| Crystal | Space group | Case | measured | Theory | Remark | Result |
|---|---|---|---|---|---|---|
| Hf2 N11 Sc1 Ti6 | C2/m, #12 | He_i defect | - | r2SCAN meta-GGA | - | binding energy of one added He atom -2.90 eV; volume that one added He atom takes up 35.0 Å³; change of the cell's net moment with one He atom added 0.00 μB |
| Al1 Cu3 Ho3 Si2 | Pnma, #62 | - | - | r2SCAN meta-GGA | - | formation energy -0.63 eV per atom |
| (100)-oriented Ac1 Ge2 Ru2 surface | P4/nmm, #129 | - | - | r2SCAN meta-GGA | - | surface energy 1.37 J/m² |
| HfNi | Pnma | (410) surface, no spin | - | r2SCAN meta-GGA | - | surface energy 1.96 J/m² |
| (100)-oriented C3 Hf4 O6 Rb2 Zr2 surface | P21/c, #14 | slab: large | - | RPBE | - | adsorption energy of CO by RPBE -0.18 eV |
| TiSb2 (titanium diantimonide) | Pnnm, #58 | (130) face | - | r2SCAN+rVV10 | - | work function 4.40 eV |
| (110)-oriented B3 Co2 Ni1 Ta1 W2 surface | Pnma, #62 | spin-unpolarized | - | r2SCAN meta-GGA | - | surface energy 3.66 J/m² |
| Ni6B5 | Pnma | - | - | r2SCAN meta-GGA | - | bulk modulus 275 GPa |
| ordered Ni2Sn0.5Ge0.5 | Pmn21, #31 | - | - | r2SCAN meta-GGA | - | density 9.33 g/cm³; cohesive energy 4.44 eV/atom; states at Fermi level 0.523 per eV per atom |
| Al3 Co4 Fe1 | P4/mmm, #123 | - | - | r2SCAN meta-GGA | the magnetic order is undecided | largest atomic moment 3.03 μB; magnetisation 0.70 T; size of the spin polarisation at Fermi level 45 %; lead of parallel spins over the best other order 0.0 meV per magnetic atom |
| BiSiTe3 | R-3 | - | - | r2SCAN+rVV10 | - | exfoliation energy 16.2 meV/Å² |
| (001)-oriented O3 Se1 Si2 surface | Ima2, #46 | - | - | r2SCAN meta-GGA | - | surface energy 0.98 J/m² |
| Li6W2Te3Se4 | C2 | - | - | r2SCAN+rVV10 | - | bulk modulus 33 GPa |
| O5 Pb3 Ti1 | Pmc21, #26 | - | - | r2SCAN meta-GGA | - | binding energy of a hydrogen-like acceptor 54.1 meV; orbital radius of a hydrogen-like acceptor 6.1 Å; binding energy of a hydrogen-like donor 25.5 meV; orbital radius of a hydrogen-like donor 12.8 Å; static permittivity that screens a point charge 21.8 |
| I4 K2 Pb1 | Pbam, #55 | - | - | HSEsol | - | volume 46.6 Å³ per atom |
| Fe1 Pt1 Si1 | Pnma, #62 | - | - | r2SCAN meta-GGA | - | density 11.24 g/cm³; cohesive energy 5.43 eV/atom; states at Fermi level 0.314 per eV per atom |
| As4 W5 | I4/m, #87 | - | - | DFT (PBEsol) | - | net magnetic moment 0.00 μB per atom |
| inverse spinel nickel gallate | P4122, #91 | - | NiGa2O4 (alloy, Fd-3m): band gap = 3.8 eV (film, spectroscopic ellipsometry) | HSE06 hybrid DFT | - | computed band gap 3.34 eV |
| Al2 As2 Ba1 | P21/c, #14 | - | - | r2SCAN meta-GGA | - | density 4.30 g/cm³; energy above competing phases 6 meV/atom |
| rock salt calcium telluride | - | - | volume = 31.93 Å³/atom (diffraction) | HSE06 hybrid DFT | - | volume 32.5 Å³ per atom |
| Cr1 Ge1 O5 | Pc, #7 | - | - | r2SCAN+rVV10 | - | net magnetic moment 0.00 μB per atom |
| Ga2 Sc1 Y1 | Cmcm, #63 | - | - | r2SCAN meta-GGA | - | shear modulus 45 GPa; Young's modulus 112 GPa |
| CsRb2VSe3S | Pnma | - | - | r2SCAN+rVV10 | - | volume 33.2 Å³ per atom |
| (01-15)-oriented Al1 Mg1 Sb1 Se1 surface | R3m, #160 | - | - | r2SCAN+rVV10 | may be polar | surface energy 0.88 J/m² |
| C3 Hg2 Ti4 | P-3m1, #164 | - | - | r2SCAN meta-GGA | - | formation energy -0.76 eV per atom |
| Be4 Cd15 Ga1 S20 | P1, #1 | - | - | r2SCANh | - | density 4.49 g/cm³ |
| CaTi3SiN2 | P4/nmm | (001) surface | - | r2SCAN meta-GGA | - | work function 2.55 eV |
| Sc3B4Sb | P-6m2 | - | - | r2SCAN meta-GGA | - | bulk modulus 145 GPa |
| (001)-oriented Ba6 Nb4 O19 Ti4 surface | Cm, #8 | - | - | r2SCAN meta-GGA | - | surface energy 0.46 J/m² |
| (010)-oriented Nb3 O26 Sb1 Ti8 surface | P1, #1 | - | - | r2SCAN meta-GGA | with the H2O split | adsorption energy of H2O on a metal or metalloid ion -1.82 eV; adsorption energy of H2O on a metal or metalloid ion less that of NH3 0.14 eV |
| ordered Sn0.5Ge0.5O2 | I41md, #109 | - | - | the study of doping limits (r2SCAN, against HSE06's band edges) | - | p-type doping limit above the valence-band top 0.90 eV; n-type doping limit below the conduction-band bottom -1.73 eV |
| C9 La1 | P6/mmm, #191 | - | - | r2SCAN+rVV10 | - | shear modulus 92 GPa; Young's modulus 229 GPa |